With HSE06, we obtain for AgSrI$_{3}$Br$_{3}$ (P1) a volume of 44 Å³/atom.
With PBEsol, we obtain for ordered Cd$_{0.5}$Zn$_{0.5}$SiSb$_{0.5}$P$_{1.5}$ (P1) (at 4 GPa) a volume of 21 Å³/atom.
With PBEsol, we obtain for ordered Ta$_{0.5}$Nb$_{0.5}$Pd (P4mm) a volume of 16 Å³/atom.
With HSE06, we obtain for ZnLi$_{2}$Sc$_{3}$ (P4/mmm) a volume of 20 Å³/atom.
With r2SCAN, we obtain for AuSrSb (P$\bar{6}$m2) (+1.6% uniaxial strain along [11-20]) a volume of 29 Å³/atom. Experimentally, unstrained AuSrSb (P63/mmc) has a volume of 27.40 Å³/atom (diffraction).
With r2SCAN, we obtain for ordered Hf$_{0.25}$Zr$_{0.75}$O$_{2}$ (P2/m) a volume of 13 Å³/atom.
With rev-vdW-DF2, we obtain for Sc2HfZn (P4/mmm) a volume of 21 Å³/atom.
With PET-OMat-S (machine-learned potential), we obtain for TiScN (P$\bar{6}$m2) a volume of 14 Å³/atom.
With PBEsol, we obtain for PbZrO3 (R-3c) a volume of 14 Å³/atom. Experimentally, PbZrO3 (Pbam) has a volume of 14.27 Å³/atom (100 K, diffraction).
Calculations on PdLaSi (I4$_{1}$md) (+2.25% uniaxial strain along [110]) with OFR2 yield a volume of 22 Å³/atom.
With HSE06, we obtain for SrCoSi6 (P4/mmm) a volume of 16 Å³/atom.
With r2SCAN+D4, we obtain for TeS$_{2}$ (C2) (+3.6% biaxial strain in the (100) plane) a volume of 28 Å³/atom.
Calculations on LaCoNiP2 (I-4m2) with r2SCAN yield a volume of 16 Å³/atom.
Calculations on AlGa$_{3}$N$_{3}$Sb (P3m1) with SG4 yield a volume of 15 Å³/atom.
Calculations on Ti6BSi2 (P-62m) with r2SCAN yield a volume of 15 Å³/atom. When Ti6BSi2 (P-62m) is measured, the volume is 14.86 Å³/atom (diffraction).
Calculations on HgZnSeS (Cc) (+1.2% uniaxial strain along [010]) with Stillinger-Weber (force field) yield a volume of 24 Å³/atom.
Calculations on BaLi$_{2}$Na$_{2}$P$_{2}$ (R$\bar{3}$m) with PBEsol yield a volume of 22 Å³/atom.
With rVV10, we obtain for GeSnO (P3m1) a volume of 20 Å³/atom.
Calculations on Ni$_{2}$TaP$_{2}$ (P$\bar{3}$m1) with r2SCAN yield a volume of 13 Å³/atom.
With r2SCAN, we obtain for MgCsI$_{3}$ (P6$_{3}$/mmc) a volume of 42 Å³/atom.
With OFR2, we obtain for Zr$_{2}$HfGeO$_{8}$ (C2/m) a volume of 12 Å³/atom.
With PET-OMat-S+D3(BJ) (machine-learned potential), we obtain for InGaSSe (R3m) (-2% biaxial strain in the (0001) plane) a volume of 24 Å³/atom.
With r2SCAN, we obtain for Al$_{3}$Pd$_{6}$Nb$_{2}$Ta (Cmmm) a volume of 15 Å³/atom.
With rev-vdW-DF2, we obtain for K2LiGaF6 (Fm-3m) a volume of 13 Å³/atom.
Calculations on PbPdHf (F$\bar{4}$3m) with PET-OMat-S (machine-learned potential) yield a volume of 22 Å³/atom.
Calculations on α-Ga$_{2}$O$_{3}$ with TM yield a volume of 10 Å³/atom. As measured, Ga2O3 (C2/m) has a volume of 10.44 Å³/atom (273 K, diffraction).
With LDA, we obtain for ZnKAs (P6$_{3}$/mmc) a volume of 24 Å³/atom. Measurements on ZnKAs (P63/mmc) find a volume of 26.43 Å³/atom (diffraction).
Calculations on NS$_{2}$O (P$\bar{1}$) (at 2 GPa) with rVV10 yield a volume of 16 Å³/atom.
With SevenNet-0+D3(BJ) (machine-learned potential), we obtain for Mn$_{3}$BeSe$_{4}$ (Cm) (remark: doubtful) a volume of 22 Å³/atom.
Calculations on Pt$_{10}$TaHf (C2/m) with PBEsol yield a volume of 15 Å³/atom.
Calculations on BiMgCa (I4/mmm) with BEEF-vdW yield a volume of 29 Å³/atom.
Calculations on CaC$_{6}$ (R$\bar{3}$m) with HSE06 yield a volume of 10 Å³/atom.